First-principles data

According to HSE06, ScAlN<sub>2</sub> (#123) has a computed bandgap energy of 1.81 eV.
According to PBEsol, In2AlAs3 (I-4m2) has a computed bandgap energy of 0.29 eV.
At the r²SCAN+rVV10 level, Bi2Sc2S3Te3 (Cm) shows a computed bandgap energy of 0.94 eV.
At the PBEsol0 level, La3LuO6 (R-3) shows a computed bandgap energy of 6.03 eV.
In experiments on bulk TiO2 (phase not stated), the band gap is 3.2 eV (pure). At the HSEsol level, the TiO<sub>2</sub> (10-11) surface (#180) (3.9 Å slab) shows a computed bandgap energy of 4.24 eV.
At the PBE level, CsRbPbSnCl<sub>6</sub> (#10) shows a computed bandgap energy of 1.49 eV.
According to PBEsol, CdZnGeO<sub>4</sub> (#51) has a computed bandgap energy of 0.70 eV.
At the PBE level, Sc<sub>4</sub>AlN<sub>5</sub> (#12) shows a computed bandgap energy of 0.26 eV.
As measured, BaTiO3 (P4mm) has a band gap of 3.2 eV (undoped). At the PBE level, rhombohedral BaTiO<sub>3</sub> shows a computed bandgap energy of 2.29 eV.
At the PBEsol level, the GeSi<sub>2</sub> (11-20) surface (#156) (7.8 Å film with H-terminated surfaces) shows a computed bandgap energy of 1.12 eV.
As measured, ZnTe (P63mc) has a band gap of 2.3 eV (nanostructure, micro-photoluminescence of single nanowires at room temperature). At the HSE06@PBE level, the wurtzite ZnTe (10-10) surface (#186) (3.7 Å slab) shows a computed bandgap energy of 3.06 eV.
When bulk Cs2O (R-3m) is measured, the band gap is 2.0 eV. According to HSEsol, the anti-CdCl2-type Cs<sub>2</sub>O (11-20) surface (#166) (6.2 Å slab) has a computed bandgap energy of 1.71 eV.
According to r2SCAN, YTaSi<sub>2</sub> (#26) has a computed bandgap energy of 0.00 eV.
At the LDA level, a (001)-oriented slab of AuCu<sub>5</sub> (~13 Å thick ({111} of the parent cubic lattice)) shows a computed bandgap energy of 0.00 eV.
In the lab, bulk AlN (hexagonal, P63mc) shows a band gap of 5.9 eV (293 K). At the HSE06@PBE level, the (10-10) surface of wurtzite AlN (P63mc) (5.4 Å film) shows a computed bandgap energy of 3.74 eV.
According to PBEsol, the Sr<sub>2</sub>ZrTiO<sub>6</sub> (100) surface (#87) (8.4 Å slab) has a computed bandgap energy of 2.99 eV.
As measured, GaAs (zincblende, F-43m) has a band gap of 1.43 eV. According to rSCAN, GaAs (R-3m) has a computed bandgap energy of 0.46 eV.
At the r²SCAN+rVV10 level, the (010) surface of MnP-type PdGe (Pnma) (5.3 Å film) shows a computed bandgap energy of 0.00 eV.
According to HSE06@PBE, Rb<sub>3</sub>Au<sub>3</sub>Sb<sub>2</sub> (#166) has a computed bandgap energy of 1.53 eV.
According to PBEsol+D3(BJ), a two-dimensional crystal of Sn<sub>2</sub>SSe<sub>3</sub> (#11) (3L) has a computed bandgap energy of 0.74 eV.
According to HSE06@PBE, HgInGaTe<sub>4</sub> (#82) has a computed bandgap energy of 1.07 eV.
Experimentally, bulk ZnTiO3 (R-3) has a band gap of 3.06 eV. According to PBE, the ilmenite-type ZnTiO<sub>3</sub> (0001) surface (#148) (18.8 Å slab) has a computed bandgap energy of 3.09 eV.
At the mBJ level, In3Ga2AlN6 (Cm) shows a computed bandgap energy of 2.04 eV.
Experiment gives Li3Sb (hexagonal, P63/mmc) a band gap of 1.0 eV (n-type photocathode). According to HSE06@PBE, the Li<sub>3</sub>Sb (11-20) surface (#194) (4.6 Å slab) has a computed bandgap energy of 1.36 eV.